Simulation summary

Crystal  Space group  Theory  Remark  Result  experimental value
LiNi2O4  Imma  r²SCAN  -  enthalpy of formation -1.34 eV per atom  -
YNi4B  P6/mmm  PBEsol  -  total magnetic moment per atom 0.00 μB per atom  -
NaZr3Se6  R-3  r2SCAN+rVV10  -  V/N 26.4 Å³/atom  -
AgCuCl4  P-1  r2SCAN+D4  -  maximum on-site magnetic moment 0.58 μ_B; spontaneous magnetization 0.00 T; energy of the lowest non-ferromagnetic order relative to the ferromagnetic state -8 meV per magnetic atom  -
NbBe2  Fd-3m  PBE  -  ρ 5.29 g/cc; atomization energy per atom 5.00 eV per atom; DOS(E_F) 0.57 per eV per atom  density 5.279 g/cm³ (X-ray density)
MgInAlTe4  I-4  HSEsol  -  enthalpy of formation -0.64 eV per atom  -
KO2  Immm  HSE06  -  enthalpy of formation -0.83 eV per atom  KO2 (I4/mmm): formation enthalpy -284.93 kJ/mol, or -0.98437 eV/atom (298 K)
Th3B2C3  P2/m  PBEsol  -  total magnetic moment per atom 0.00 μB per atom  -
MnCo2As  Cmcm  r²SCAN  -  ρ 7.78 g/cc; energy relative to competing phases 44 meV atom⁻¹; atomization energy per atom 4.09 eV per atom; DOS(E_F) 0.59 per eV per atom  -
Li3SbS4  I-42m  HSE06  -  V/N 21.8 Å³/atom  -
Li3B13N14  P1  r2SCANh  -  theoretical band gap E_g 3.85 eV  -
Rh2Pd2AuIn6  P4/mmm  PBE  -  total magnetic moment per atom 0.00 μB per atom  -
SrRh3Sb2  P6/mmm  r²SCAN  -  V/N 20.4 Å³/atom  -
KMn2O3  Immm  r2SCAN+U  -  enthalpy of formation -1.91 eV per atom  -
NdVGe3  P63/mmc  r²SCAN  4f levels left out  theoretical band gap E_g 0.00 eV  -
SbTeI  Pnma  r²SCAN  -  enthalpy of formation -0.27 eV per atom  SbTeI (C2/m): formation enthalpy -55.9 kJ/mol, or -0.193 eV per atom (at 298 K, by electromotive force measurements)
K2CoO3  C2/m  HSE06  -  V/N 17.5 Å³/atom  -
Hf5V2O13  C2/m  PBE  -  ρ 7.29 g/cc; energy relative to competing phases 105 meV atom⁻¹; atomization energy per atom 7.23 eV per atom  -
ilmenite-type MnSnO3  R-3  r2SCAN+U  -  ρ 6.08 g/cc; energy relative to competing phases 2 meV atom⁻¹  -
Cs2RbAgF4  I4/mmm  r²SCAN  -  ρ 4.80 g/cc; energy relative to competing phases 82 meV atom⁻¹; atomization energy per atom 3.43 eV per atom  -
Gd6FeTe2  P-62m  r²SCAN  -  bulk modulus B_0 55 GPa  -
TiV2S3  P63/mmc  PBE  -  maximum on-site magnetic moment 0.52 μ_B; spontaneous magnetization 0.00 T; magnitude of the spin polarisation P at the Fermi energy 0.0 %; energy of the lowest non-ferromagnetic order relative to the ferromagnetic state -3 meV per magnetic atom  -
La2MnCo3Si4  C222  r²SCAN  -  V/N 16.6 Å³/atom  -
Ca5Pd6Ge6  Im-3m  r²SCAN  -  enthalpy of formation -0.82 eV per atom  -
GdPt  I41/amd  r²SCAN  -  total magnetic moment per atom 3.73 μB per atom  GdPt (Pnma): net moment 3.35 μB/atom (at 4.2 K, from the spontaneous magnetisation)
Cs2PtCr2S4  Fmmm  PBE  -  ρ 4.56 g/cc; energy relative to competing phases 40 meV atom⁻¹; atomization energy per atom 3.85 eV per atom  -
OsOCl2  Immm  r2SCAN+rVV10  -  V/N 18.2 Å³/atom  -
defect chalcopyrite CdGa2S4  I-4  PBE  -  theoretical minimum direct energy gap 2.09 eV  smallest direct gap 3.44 eV (direct, optical absorption)
wurtzite-stannite Cu2ZnGeS4  Pmn21  r2SCAN+rVV10  -  total magnetic moment per atom 0.00 μB per atom  -
gamma-CuI  F-43m  PBEsol  -  (∂E_g/∂T)_V at T ≈ 300 K (fixed cell) 0.062 meV/K; electronic dielectric constant calculated with PBEsol 8.1; static dielectric permittivity ε_s from the PBEsol functional 9.6; PBEsol mean polar optical phonon energy 19 meV  electronic permittivity 5.5 (zincblende), static permittivity 6.5
TlCu2Se2  I4/mmm  r²SCAN  -  V/N 21.3 Å³/atom  -
Fe2GaMoO6  Pna21  r2SCAN+U  -  maximum on-site magnetic moment 3.85 μ_B; spontaneous magnetization 0.00 T; energy of the lowest non-ferromagnetic order relative to the ferromagnetic state -201 meV per magnetic atom  -